First-principles data

cubic perovskite PbTiO3
functional: DFT (PBEsol)
volume: 12 Å^3/atom
experiment: PbTiO3 (P4mm): volume 12.62 Å³/atom (298 K, diffraction)

PrYAl4 in F-43m, cubic
functional: MACE-MPA-0 (machine-learned potential)
volume: 21 Å^3/atom

HfSi3O8 in C2, monoclinic
functional: optB88-vdW
volume: 16 Å^3/atom

Heusler MnRh2Sn in Fm-3m
functional: DFT (PBE)
volume: 16 Å^3/atom
experiment: volume 15.27 Å³/atom (diffraction)

ordered ZrS1.25Se0.75 in Pm, monoclinic
functional: PBE+D3(BJ)
volume: 23 Å^3/atom

C15 ZrMo2 in Fd-3m, cubic, +1.6% biaxial strain in the (001) plane
functional: DFT-LDA
volume: 18 Å^3/atom
experiment: unstrained ZrMo2 (Fd-3m): volume 17.92 Å³/atom (diffraction)

ordered In0.25Sc0.5Al0.25N in P2/m, monoclinic
functional: r2SCAN meta-GGA
volume: 11 Å^3/atom

Al3PAs2 in I-4m2, tetragonal, +0.75% uniaxial strain along [100]
functional: DFT (PBEsol)
volume: 22 Å^3/atom